Simulation summary

formula; space group; case; method; calculated band gap [eV]; measured
HfAgZn; -; (10-10) thin film, roughly 13 angstroms thick, using the ordered phase's crystallographic axes; optB88-vdW; 0.00; -
LaYAgAl; F-43m; -; MS-PBEl; 0.00; -
SrCu2As2; P4/nmm; (100)-oriented surface, 10.6 Å slab; hybrid DFT (HSE06); 0.00; bulk SrCu2As2 (I4/mmm): band gap = 0 eV (metallic, no gap)
ZrCuSn; P6_3mc; -; hybrid DFT (HSE06); 0.00; -